DFT results

At the PBEsol level, Au2 Co1 In1 Sn1 [P3m1, #156] shows a volume of 18.7 Å³/atom.
According to PBEsol, C1 Ca2 O4 [Pnma, #62] has a volume of 12.1 Å³/atom.
According to PBEsol, PdNiSn2 [P4mm] has a volume of 17.5 Å³/atom.
At the r2SCAN level, Ca1 O4 Ru1 [I41/a, #88] (remark: not the ground state) shows a volume of 12.9 Å³/atom.
According to SevenNet-0 (machine-learned potential), Hf2 Rh1 V3 [R-3m, #166] has a volume of 16.5 Å³/atom.
At the r2SCAN+D4 level, Al2 Cl2 S1 Se1 [Pm, #6] (-1.2% [010] uniaxial strain) shows a volume of 24.4 Å³/atom.
At the HSE06+D3 level, C4H8N3O4P [P1, #1] (at 3 GPa) shows a volume of 8.3 Å³/atom. Experimentally, C4H8N3O4P (P1) at ambient pressure has a volume of 9.61 Å³/atom (293 K, diffraction).
According to MACE-MPA-0 (machine-learned potential), LiMgPdPb [F-43m] has a volume of 18.3 Å³/atom.